{"compound": "TiGeSi2O8", "space_group": "#71", "method": "r²SCAN+D3(BJ)", "hole effective mass (harmonic mean over directions) [m0]": 1.466, "maximum phonon frequency at Γ (simulation cell) [cm⁻¹]": 917.5, "energy of mixing ΔE_mix (reference states: GeSiO4 and TiSiO4, both in space group Cmmm) [meV/atom]": 26.58}
{"compound": "CuAl3Sb2Te2", "space_group": "#115", "method": "hybrid DFT (HSE06)", "remark": "doubtful", "average electron effective mass [m0]": 0.21}
{"compound": "PbSnSSe", "space_group": "#10", "method": "DFT (r2SCAN)", "volume per atom [Å³/atom]": 27.0}
{"compound": "A15 Ti3Ir", "system": "biaxial ε∥ = +2.4%, (001) plane", "method": "DFT (r2SCAN)", "density of states N(E) averaged over approximately EF ± 0.2 eV [states/eV per atom]": 1.125, "elastic strain energy [meV/atom]": 2.035, "half-trace of the in-plane stress tensor (compression negative) [GPa]": 1.671}
{"compound": "Sr2SnSiGe", "space_group": "#6", "method": "DFT (r2SCAN)", "remark": "without LO-TO splitting", "maximum zone-center phonon frequency (no LO-TO splitting) [cm⁻¹]": 343}
{"compound": "intermetallic Ba3Bi2", "space_group": "#148", "method": "DFT-PBEsol", "Voigt–Reuss–Hill shear modulus [GPa]": 13.87, "polycrystalline Young's modulus (Hill) [GPa]": 35.22, "second-order elastic constant C11 [GPa]": 48.19, "second-order elastic constant C12 [GPa]": 21.88, "second-order elastic constant C13 [GPa]": 12.70, "second-order elastic constant C33 [GPa]": 40.69}
{"compound": "CoPt3O6", "space_group": "Cmmm", "system": "at 2 GPa", "method": "PBEsol+DMFT", "remark": "not the ground state", "calculated energy gap [eV]": 0.50}
{"compound": "ordered K2Se0.5S2.5", "space_group": "#8", "method": "DD-RSH-CAM", "calculated energy gap [eV]": 3.14}
{"compound": "BaSr3H4N4", "space_group": "#44", "method": "DFT (r2SCAN)", "average electron effective mass [m0]": 0.34}
{"compound": "Ti3RuCd2", "space_group": "P4/mmm", "method": "vdW-DF", "density of states N(E) averaged over approximately EF ± 0.2 eV [states/eV per atom]": 0.943, "spin polarization near the Fermi level [%]": -8.26, "maximum local spin moment [Bohr magnetons]": 0.877}
{"compound": "francium cadmium chloride FrCdCl3", "space_group": "#194", "method": "DFT-PBEsol", "average electron effective mass [m0]": 0.36}
{"compound": "Ga2Al5P4Sb3", "space_group": "#160", "method": "hybrid DFT (HSE06)", "average electron effective mass [m0]": 0.17}
{"compound": "ZnSnS3", "space_group": "R-3", "method": "DFT (LDA)", "remark": "without LO-TO splitting", "maximum zone-center phonon frequency (no LO-TO splitting) [cm⁻¹]": 366}
{"compound": "Cd4MgZnSe5Te", "space_group": "#8", "system": "biaxial ε∥ = -2%, (001) plane", "method": "DFT (r2SCAN)", "remark": "without LO-TO splitting", "maximum zone-center phonon frequency (no LO-TO splitting) [cm⁻¹]": 307}
{"compound": "RuIr3", "space_group": "Pmmm", "method": "vdW-DF3-opt2", "density of states N(E) averaged over approximately EF ± 0.2 eV [states/eV per atom]": 0.964, "⟨vF⟩ [10⁵ m/s]": 5.331, "total energy with respect to the I4/mmm structure [meV/atom]": 6.28}
{"compound": "Na2Ga2O2SSe", "space_group": "#6", "system": "biaxial ε∥ = -2%, (001) plane", "method": "DFT (r2SCAN)", "softest optical mode frequency at q = 0 (negative if unstable) [cm⁻¹]": 75.91, "direction-averaged optical dielectric constant": 3.715, "directionally averaged long-wavelength refractive index": 1.927}
{"compound": "aluminum oxide Al2O3", "space_group": "#160", "system": "biaxial ε∥ = -1.2%, (10-10) plane", "method": "DFT (LDA)", "calculated direct band gap [eV]": 4.308, "experiment": "unstrained Al2O3 (α, R-3c): band gap 8.8 eV (300 K)"}
{"compound": "intermetallic YAl2", "space_group": "#191", "system": "biaxial ε∥ = +1%, (0001) plane", "method": "TPSS", "volume per atom [Å³/atom]": 20.9}
{"compound": "intermetallic TiRh4", "space_group": "#87", "method": "DFT-PBEsol", "second-order elastic constant C33 [GPa]": 364.3, "second-order elastic constant C44 [GPa]": 175.1, "polarization-averaged intraband plasma energy [eV]": 3.884, "bare in-plane plasma frequency ωp,ab [eV]": 3.937, "Drude ħω_p (c-axis component) [eV]": 3.775, "product of resistivity and electron mean free path, averaged over directions [10⁻¹⁶ Ω m²]": 12.27}
{"compound": "manganese zinc cobalt selenide MnZn2CoSe4", "space_group": "#111", "system": "+0.75% uniaxial strain parallel to [001]", "method": "DFT-PBEsol", "remark": "doubtful", "density of states N(E) averaged over approximately EF ± 0.2 eV [states/eV per atom]": 0.569, "spin polarization near the Fermi level [%]": 100, "maximum local spin moment [Bohr magnetons]": 3.364, "elastic strain energy [meV/atom]": 0.240, "uniaxial stress (+ tensile, − compressive) [GPa]": 0.263}
{"compound": "intermetallic Au2AgIn", "space_group": "#119", "method": "r²SCAN+rVV10", "density of states N(E) averaged over approximately EF ± 0.2 eV [states/eV per atom]": 0.278, "⟨vF⟩ [10⁵ m/s]": 11.59}
{"compound": "intermetallic AuLi4", "space_group": "#139", "system": "in the AuMg4 lattice", "method": "hybrid DFT (HSE06)", "remark": "doubtful: it relaxed to a cell whose proportions differ from the given one's by over 8%", "softest optical mode frequency at q = 0 (negative if unstable) [cm⁻¹]": 63.52}
{"compound": "ordered Ge0.5Si0.5C", "space_group": "#187", "system": "at 4.5 gigapascals", "method": "rev-vdW-DF2", "softest optical mode frequency at q = 0 (negative if unstable) [cm⁻¹]": 59.50, "average lattice thermal conductivity at 300 K [W m-1 K-1]": 29.89, "κL perpendicular to c at 300 K [W m-1 K-1]": 43.15, "κph ∥ c at 300 K [W m-1 K-1]": 3.373, "isotropic average of the lattice thermal conductivity tensor at 300 K in the absence of isotopic disorder [W m-1 K-1]": 31.06}
{"compound": "intermetallic Pt2CuIn", "space_group": "#139", "method": "DFT (LDA)", "density of states N(E) averaged over approximately EF ± 0.2 eV [states/eV per atom]": 0.279, "⟨vF⟩ [10⁵ m/s]": 9.589}
{"compound": "indium telluride InTe", "space_group": "#42", "method": "DFT (LDA)", "remark": "doubtful: it includes the strain energy of another functional's geometry", "ΔHf [eV per atom]": -0.27, "experiment": "InTe (I4/mcm): formation enthalpy -71.2 kJ/mol (298.15 K, direct synthesis in a calorimetric bomb)"}
{"compound": "MgZn4SeTe4", "space_group": "#44", "system": "-2.4% uniaxial strain parallel to [001]", "method": "DFT-PBEsol", "remark": "doubtful", "direction-averaged optical dielectric constant": 8.042, "directionally averaged long-wavelength refractive index": 2.836}
{"compound": "MgSiF6", "space_group": "#225", "method": "SCAN+rVV10", "volume per atom [Å³/atom]": 12.0}
{"compound": "platinum nickel silicide PtNi2Si3", "space_group": "#123", "method": "hybrid DFT (HSE06)", "remark": "without LO-TO splitting", "maximum zone-center phonon frequency (no LO-TO splitting) [cm⁻¹]": 348}
{"compound": "CaTl2SiSe4", "space_group": "I-42m", "method": "DFT (LDA)", "calculated energy gap [eV]": 0.45}
{"compound": "AlB2PAs2", "space_group": "#44", "system": "+2.4% uniaxial strain parallel to [010]", "method": "DFT (r2SCAN)", "calculated direct band gap [eV]": 1.477}
{"compound": "ordered Si0.25Ge0.75", "space_group": "#122", "method": "DFT (r2SCAN)", "calculated energy gap [eV]": 0.77}
{"compound": "Na2OsZnC6N6", "space_group": "#225", "method": "DFT-PBEsol", "ΔHf [eV per atom]": 0.04}